First-principles data

We ran r2SCAN on Lu in P63/mmc and found that its V/N is 29.6 Å^3/atom. Experimentally, Lu (P63/mmc) has a volume of 29.69 Å³/atom (diffraction).

We ran PBEsol on columbite Nb2MnO6 and found that its V/N is 11.4 Å^3/atom. Experiment gives Nb2MnO6 (Pbcn) a volume of 11.73 Å³/atom (diffraction).

We ran r2SCAN+D4 on AlNiY in P-62m and found that its V/N is 17.9 Å^3/atom.

When chalcopyrite GaCuS2 is calculated with vdW-DF3-opt2, the V/N is 18.8 Å^3/atom. Experimentally, it has a volume of 18.72 Å³/atom (diffraction).

When MnCoNiLi3O6 in C2 is calculated with r2SCAN+rVV10, the V/N is 8.2 Å^3/atom.

We ran BLYP on tetragonal YLiF4 and found that its V/N is 12.6 Å^3/atom. In the lab, it shows a volume of 11.93 Å³/atom (diffraction).

When SnCsI3 in Pnma is calculated with r2SCAN+D4 (remark: it relaxed far from the starting structure), the V/N is 46.4 Å^3/atom. When it is measured, the volume is 43.59 Å³/atom (300 K, diffraction).

When rock-salt ThS is calculated with PBEsol, the V/N is 22.6 Å^3/atom. In the lab, it shows a volume of 22.93 Å³/atom (diffraction).

We ran HSE06 on TaCaO2N in Pmc21 and found that its V/N is 12.2 Å^3/atom.

When Co3Lu in R-3m is calculated with r2SCAN, the V/N is 14.1 Å^3/atom.

We ran vdW-DF3-opt2 on CsCl-type AlPd and found that its V/N is 14.3 Å^3/atom.

When FeCuSe2 in P-42m is calculated with BEEF-vdW, the V/N is 22.3 Å^3/atom. As measured, FeCuSe2 (P-42c) has a volume of 21.12 Å³/atom (diffraction).